Computed values

PBE+D3(BJ) gives ordered AsSbSe0.5Te2.5 (#8) a mean atomic volume of 28 Å³ per atom.
In the lab, Al (Fm-3m) shows a volume of 16.60 Å³/atom (diffraction). DFT-LDA predicts that aluminum (Al) (#139) has a mean atomic volume of 16 Å³ per atom.
CHGNet 0.3.0 (machine-learned potential) gives CoPtNi4Cu2 (P3m1) (at 2.5 GPa) a mean atomic volume of 12 Å³ per atom.
PBE+D3 gives InGaAlSb3 (Cm) a mean atomic volume of 32 Å³ per atom.
When unstrained InSb (F-43m) is measured, the volume is 33.98 Å³/atom (diffraction). RPBE gives zinc-blende InSb (F-43m) (-1.6% uniaxial strain along [111]) a mean atomic volume of 38 Å³ per atom.
As measured, unstrained NaFeF3 (Cmcm) has a volume of 11.95 Å³/atom (300 K, diffraction). DFT (PBE) predicts that sodium iron trifluoride (NaFeF3) (#63) (+1% biaxial strain parallel to (010)) has a mean atomic volume of 12 Å³ per atom.
Measurements on MnBiS2Cl (Pnma) find a volume of 22.68 Å³/atom (diffraction). DFT (PBEsol) gives MnBiS2Cl (#12) a mean atomic volume of 22 Å³ per atom.
Experimentally, unstrained Sr3Co2O5Cl2 (I4/mmm) has a volume of 15.06 Å³/atom (diffraction). PBE+D3(BJ) predicts that Ruddlesden–Popper Sr3Co2O5Cl2 (+0.75% axial strain in the [110] direction) has a mean atomic volume of 15 Å³ per atom.